Computed values

| formula | space group | case | method | volume [Å³/atom] | experiment |
|---|---|---|---|---|---|
| monoclinic Ag2ZnGeS3Te | Cm | - | optPBE-vdW | 24 | - |
| tetragonal NaMg2AlS4 | I-42m | +2.4% biaxial strain in the (100) plane | PET-OMat-S (machine-learned potential) | 24 | - |
| tetragonal ordered Ba0.75Ca0.25Se | P4/mmm | - | PBEsol | 33 | - |
| orthorhombic ordered Ga0.75Al0.25As0.25Sb0.75 | Pmm2 | - | r2SCAN | 27 | - |
| tetragonal Nb2Mo | I4/mmm | - | PET-OMAD-S (machine-learned potential) | 17 | - |
| trigonal Y2Pt3PdGa2 | P3m1 | - | AM05 | 18 | - |
| cubic ordered Mg0.25Cd0.75Se | P-43m | - | r2SCAN | 28 | - |
| orthorhombic CaIr2B2 | Fddd | - | HSE06 | 15 | volume 14.59 Å³/atom (diffraction) |
| tetragonal Co4Si | I4/m | -0.5% uniaxial strain along [001] | HSE06 | 11 | - |
| CsRbTe | P42/mmc | - | LDA | 49 | - |
| hexagonal Ti3Ag | P6_3/mmc | - | SCAN+rVV10 | 17 | Ti3Ag (P4/mmm): volume 17.31 Å³/atom (diffraction) |
| chalcopyrite CuAlTe2 | - | -1.5% biaxial strain in the (100) plane | HSE06 | 27 | - |
| trigonal ZrMo3S5Te3 | P3m1 | - | rVV10 | 22 | - |
| orthorhombic Ga5PN3Sb | Imm2 | - | HSE06 | 16 | - |
| orthorhombic TaWN2 | Cmc2_1 | - | HSEsol | 10 | - |
| monoclinic K2GeBr4 | C2/m | -0.5% biaxial strain in the (001) plane | r2SCAN | 32 | - |
| hexagonal AlCd | P-6m2 | 1 + 1 superlattice | HSE06 | 20 | - |
| TaPd2Al | P4/mmm | +1% biaxial strain in the (001) plane | PBEsol | 15 | - |
| monoclinic ordered W0.75Mo0.25N | Pm | - | PET-MAD-S 1.6 (machine-learned potential) | 12 | - |
| monoclinic AuCdAlS3 | Cm | - | SevenNet-0 (machine-learned potential) | 23 | - |
| trigonal SrMgPd2Zn2 | P-3m1 | - | r2SCAN+SOC | 20 | - |
| monoclinic Ca2CuAuGa | Cm | - | HSE12s | 23 | - |
| orthorhombic AlBP2 | Pmn2_1 | - | PBEsol | 16 | - |
| tetragonal In4GeSb2Te | I-42m | - | PET-MAD-S 1.6+D3(BJ) (machine-learned potential) | 33 | - |
| double perovskite Cs2NaScBr6 | Fm-3m | - | MS-B86bl | 38 | - |
| trigonal In4N2PSb | P3m1 | -2% biaxial strain in the (0001) plane | HSE06 | 21 | - |
| orthorhombic ZrPbS3Se | Cmc2_1 | - | HSE06+D3(BJ) | 23 | - |
| orthorhombic SnSTe | I2_12_12_1 | - | HSE06 | 36 | - |
| Fe2Pt3Co | C2/m | - | PBEsol | 13 | - |
| RbIrS2 | R-3m | - | PBEsol | 20 | - |
| tetragonal MoPtNi2 | I-4m2 | - | r2SCAN+rVV10 | 13 | - |
| orthorhombic AuC2N3 | Cmcm | -2.4% biaxial strain in the (001) plane | r2SCAN+D3(BJ) | 13 | - |